Calculated properties

With GGA-PBE, we obtain for a (010) film of CdAs (about 8 Å thick) a VBM depth below vacuum of 4.55 eV.
Calculations on an ultrathin sheet of 2H-WTe2 (N = 3 layers) with r²SCAN+rVV10 yield a VBM depth below vacuum of 4.81 eV.
With HSE06@PBE, we obtain for the (100) surface plane of tetragonal Li3PS4 [I-42m, no. 121] (film thickness 8.4 Å) a VBM depth below vacuum of 6.47 eV.
Calculations on the (111) surface plane of cuprite Cu2O (film thickness 5.0 Å) with vdW-DF-C09 yield a VBM depth below vacuum of 5.33 eV. When the (111) surface of Cu2O (Pn-3m) is measured, the ionisation energy is 5.78 eV ((111) face, 90 K, 6 eV laser photoemission).
Calculations on the (110) surface plane of orthorhombic NaSi2N3 [Cmc2_1, no. 36] (film thickness 4.8 Å) with GGA-PBEsol yield a VBM depth below vacuum of 4.25 eV.
Calculations on an ultrathin sheet of trigonal PtS2 [P-3m1, no. 164] (1 ML) with GGA-PBE yield a VBM depth below vacuum of 6.16 eV.
Calculations on the (010) surface plane of monoclinic Ge3SSeTe [Cm, no. 8] (film thickness 8.0 Å) with HSE yield a VBM depth below vacuum of 5.35 eV.
Calculations on the (100) surface plane of orthorhombic InGaAlSb3 [Imm2, no. 44] (film thickness 8.9 Å) with HSE yield a VBM depth below vacuum of 4.97 eV.
Calculations on the (001) surface of orthorhombic CaCl2 [Pnnm] (8.2 Å film) with r²SCAN yield a VBM depth below vacuum of 7.47 eV.
With DFT-LDA, we obtain for an ultrathin sheet of orthorhombic ordered W0.5Mo0.5S2 [Pmmn, no. 59] (N = 2 layers) a VBM depth below vacuum of 5.67 eV.
With RPBE, we obtain for an ultrathin sheet of ordered MoSe1.5Te0.5 a VBM depth below vacuum of 5.05 eV.
Calculations on the (100) surface plane of tetragonal In2AlAs3 [I-4m2, no. 119] (film thickness 6.4 Å) with GGA-PBE yield a VBM depth below vacuum of 4.99 eV.
Calculations on the (110) surface plane of clausthalite (PbSe) (film thickness 4.4 Å) with r²SCAN yield a VBM depth below vacuum of 4.99 eV.
With r²SCAN+D3(BJ), we obtain for a sheet of α-HgI2 [P42/nmc] (2 layers) a VBM depth below vacuum of 6.30 eV.
Calculations on an ultrathin sheet of monoclinic ordered Hf0.5Zr0.5S2 [P2/m, no. 10] (1 ML) with PBE+D3(BJ) yield a VBM depth below vacuum of 6.37 eV.
With GGA-PBEsol, we obtain for the (100) surface plane of orthorhombic SrZrO3 [Pnma, no. 62] (film thickness 5.8 Å) a VBM depth below vacuum of 5.09 eV.